- In$_{2}$NSb (Cm, No. 8): GGA-PBE volume 25 Å³/atom
- RuCoNiSi$_{6}$ (P3m1, No. 156), +2% strain along [1$\bar{1}$00], no Poisson relaxation: SevenNet-l3i5 (machine-learned potential) energy difference ΔE with respect to the unstrained lattice 3.019 meV/atom, axial stress under uniaxial loading (tensile positive) 3.442 GPa
- lead titanate (R3m, No. 160): r2SCAN+rVV10 calculated energy gap 2.4 eV
- germanium disulfide-II: GGA-PBE wavenumber of the lowest-lying optical phonon at the Brillouin zone centre (negative if imaginary) 87.36 cm-1
- CaCu2Si2 (I4/mmm): r²SCAN D(E) averaged from about 0.2 eV below to about 0.2 eV above E$_{F}$ 0.287 states/eV per atom
- rock-salt silicon carbide: PBEsol+D3 (remark: without LO-TO splitting) highest-frequency Γ mode without LO–TO splitting 430 cm-1; vs lab value: SiC (3-layer polytype, F-43m): highest zone-centre phonon 795 cm⁻¹ (Raman)
- LaYPt$_{4}$Ga$_{4}$ (P4mm, No. 99), pressurized to 16 GPa: GGA-PBEsol lattice parameter a 4.015 Å, unit-cell parameter c 10.45 Å, theoretical density 12.69 g/cm3, avg. NN distance r$_{NN}$ 2.541 Å, distance from platinum to the closest atom in its first coordination shell 2.335 Å, maximum distance from Pt to its first-shell neighbors 2.482 Å
- GeYSbTe$_{4}$, sheet: GGA-PBE avg. NN distance r$_{NN}$ 2.974 Å, thickness d from the bottommost to the topmost atom 11.54 Å, lattice parameter a 4.276 Å, avg. NN distance at the Y site (6 neighbors) 3.086 Å
- Hf3Ta2 (P3m1): GGA-PBEsol volume 20 Å³/atom
- Mn$_{6}$Co$_{16}$Ge$_{7}$ (Fm$\bar{3}$m, No. 225): GGA-PBE lattice parameter a 11.35 Å
- MgCd$_{2}$SnO$_{4}$ (P3m1, No. 156), at the lattice parameters of MgCd$_{2}$ZnO$_{4}$: DFT-LDA calculated energy gap 0.0 eV
- RbFePBr (Cc), +3% uniaxial strain along [001]: GGA-PBEsol (remark: doubtful) maximum distance from Rb to its first-shell neighbors 3.875 Å, mean lateral strain ε$_{lat}$ -1.119 %
- aluminum tantalate (Pbcn, No. 60), ε$_{biax}$ = -1.6% in the (010) plane: GGA-PBEsol (remark: without LO-TO splitting) highest-frequency Γ mode without LO–TO splitting 875 cm-1
- YLaAl$_{2}$O$_{6}$ (P$\bar{3}$m1, No. 164): DFT-LDA (remark: doubtful: it includes the strain energy of another functional's geometry) formation energy -3.5 eV per atom
- K2TaNbO6 (R3m), at 6 GPa: GGA-PBEsol volume 12 Å³/atom
- RbGaCuN$_{2}$ (P$\bar{4}$m2, No. 115), uniaxial [001] strain of +3%: PBE+D3(BJ)+SOC D(E) averaged from about 0.2 eV below to about 0.2 eV above E$_{F}$ 0.802 states/eV per atom